formula & space group & case & functional & remark & result & measured \\
\hline
orthorhombic sodium palladium sulfide (Na$_2$PdS$_2$) & Immm, orthorhombic & - & PET-OMat-S+D3(BJ) (machine-learned potential) & - & enthalpy of formation -0.94 eV/atom & - \\
TiHfSb & I4mm & on the lattice of TiNbSb & DFT-r2SCAN & - & ρ(300 K) 42.8 μΩ-cm & - \\
LaCaAuAg & F-43m & - & PET-OMat-S (machine-learned potential) & - & incompressibility 52 GPa & - \\
TiV2CN2 & P3m1 & - & PBEsol+DMFT & - & largest lasting magnetic moment of any d shell in the paramagnetic regime 0.230 μ_B; largest instantaneous d-electron local moment 1.734 μ_B; quasiparticle mass enhancement 1.264 & - \\
tetragonal In$_2$Al$_2$SbAs$_3$ & P$\bar{4}$m2, tetragonal & -0.75% axial strain in the [001] direction & DFT-PBEsol & - & V/N 26.7 Å³/atom & - \\
rhombohedral zinc hafnium titanium oxide (Zn$_2$HfTiO$_6$) & R3, rhombohedral & - & SevenNet-l3i5+D3(BJ) (machine-learned potential) & - & incompressibility 189 GPa & - \\
t-elemental selenium & - & +1.5% uniaxial deformation along [1$\bar{1}$00], cell otherwise fixed & HSE06+D3 & - & lowest Γ-point phonon frequency excluding acoustic modes (imaginary reported as negative) 84.10 cm^-1 & - \\
hexagonal nickel monosulfide & - & - & DFT-HSE06 & - & lowest Γ-point phonon frequency excluding acoustic modes (imaginary reported as negative) 91.40 cm^-1 & - \\
orthorhombic PbGa$_2$S$_2$Se$_2$ & Cccm, orthorhombic & - & r2SCAN+rVV10 & - & average electron effective mass 0.37 m0 & - \\
monoclinic magnesium pyrovanadate & C2/m, monoclinic & - & AM05 & - & direction-averaged hole mass m$_h$ (harmonic mean) 2.236 m0 & - \\
tetragonal titanium zirconium vanadium germanide (Ti$_4$Zr$_3$VGe$_4$) & I$\bar{4}$2m, tetragonal & - & DFT-PBEsol & - & V/N 17.1 Å³/atom & - \\
Ga2AlP3 & P3m1 & -1% biaxial strain in the (0001) plane & DFT-PBEsol & - & computed E$_g$ 1.36 eV & - \\
orthorhombic ScTaN$_2$O & Pmc2$_1$, orthorhombic & - & PET-OMat-S (machine-learned potential) & without LO-TO splitting & ω$_{max}$(Γ) 924 cm^-1 & - \\
trigonal TaV$_3$S$_4$Se$_4$ & P3m1, trigonal & - & DFT (LDA) & - & D(E) averaged from about 0.4 eV below to about 0.4 eV above E$_F$ 0.671 states/eV per atom; spin polarization P close to the Fermi level -9.27 %; largest local magnetic moment (spin contribution) 0.651 μ_B & - \\
CsCl2 & C2/m & on the lattice of CsBr2 & GW (G0W0 from r2SCAN) & - & computed E$_g$ 5.49 eV & - \\
monoclinic barium magnesium aluminum arsenide (Ba$_2$MgAl$_2$As$_4$) & C2/m, monoclinic & - & DFT-PBEsol & without LO-TO splitting & ω$_{max}$(Γ) 379 cm^-1 & - \\
monoclinic niobium(IV) oxide & Cm, monoclinic & - & rVV10 & - & V/N 12.6 Å³/atom & NbO2 (I41/a): volume = 11.68 Å³/atom (diffraction) \\
tetragonal intermetallic RuRh & P4/mmm, tetragonal & - & PET-OMAD-S (machine-learned potential) & - & Hill shear modulus 200.8 GPa; modulus of elasticity (Hill average) 492.2 GPa; maximum zone-centre phonon frequency ω$_{max}$ of the modelled cell 203.7 cm^-1; ΔE$_{mix}$ vs. Fm$\bar{3}$m Rh and Fm$\bar{3}$m Ru 17.22 meV per atom; Poisson's ratio (Voigt–Reuss–Hill average) 0.226; isotropic aggregate V$_P$ 6.697 km s⁻¹ & - \\
orthorhombic titanium hafnium niobium carbide (TiHf$_2$NbC$_4$) & Pmm2, orthorhombic & in the TiTa$_2$NbC$_4$ lattice & DFT-r2SCAN & - & D(E) averaged from about 0.2 eV below to about 0.2 eV above E$_F$ 0.208 states/eV per atom & - \\
rhombohedral In$_2$NAs & R3m, rhombohedral & - & r2SCAN+rVV10 & - & D(E) averaged from about 0.2 eV below to about 0.2 eV above E$_F$ 0.160 states/eV per atom; Fermi velocity averaged over the Fermi surface 3.710 10⁵ m/s & - \\
cubic vanadium palladium silicide (V$_6$PdSi) & Pm$\bar{3}$, cubic & - & DFT (LDA) & without LO-TO splitting & ω$_{max}$(Γ) 341 cm^-1 & - \\
NaMgHgSb & F-43m & - & DFT-PBEsol & - & lowest Γ-point phonon frequency excluding acoustic modes (imaginary reported as negative) 64.09 cm^-1; lattice thermal conductivity at 300 K, averaged over x, y and z 0.685 W/(m·K); Tr(κ$_L$)/3 at 300 K with zero isotopic mass variance 0.687 W/(m·K) & - \\
hexagonal magnesium boronitride & P6$_3$/m, hexagonal & - & DFT (LDA) & - & computed lowest direct bandgap 2.756 eV & - \\
orthorhombic calcium magnesium telluride (CaMg$_2$Te$_3$) & Cmcm, orthorhombic & - & PET-OMAD-S (machine-learned potential) & - & Hill shear modulus 9.57 GPa; modulus of elasticity (Hill average) 26.27 GPa; maximum zone-centre phonon frequency ω$_{max}$ of the modelled cell 242.5 cm^-1; Poisson's ratio (Voigt–Reuss–Hill average) 0.372; isotropic aggregate V$_P$ 3.475 km s⁻¹; transverse wave speed c$_T$ in a polycrystalline solid 1.569 km s⁻¹ & - \\
cubic zinc nitride (ZnN) & F$\bar{4}$3m, cubic & - & BEEF-vdW & - & V/N 12.4 Å³/atom & - \\
TiMoGeC3 & P3m1 & +0.8% biaxial strain in the (0001) plane & DFT-r2SCAN & - & V/N 12.8 Å³/atom & - \\
cubic intermetallic HgYAuGa & F$\bar{4}$3m, cubic & - & DFT-r2SCAN & - & lowest Γ-point phonon frequency excluding acoustic modes (imaginary reported as negative) 80.24 cm^-1 & - \\
rhombohedral MgSnAsSb & R3m, rhombohedral & - & SevenNet-l3i5 (machine-learned potential) & - & V/N 31.5 Å³/atom & - \\
tetragonal B$_3$N$_2$As & I$\bar{4}$m2, tetragonal & -1.2% axial strain in the [001] direction & DSH & - & computed lowest direct bandgap 2.000 eV & - \\
LuZr4 & I4/m & - & DFT-PBEsol & - & incompressibility 84 GPa & - \\
rhombohedral zinc iridium fluoride (ZnIrF$_6$) & R$\bar{3}$, rhombohedral & - & PBEsol+U+SOC & - & magnetic moment per atom 0.00 μ_B/atom & - \\
gamma-TiCu & - & biaxially strained by +3% in the (110) plane & DFT-HSE06 & - & V/N 14.8 Å³/atom & unstrained TiCu (P4/nmm): volume = 14.22 Å³/atom (diffraction) \\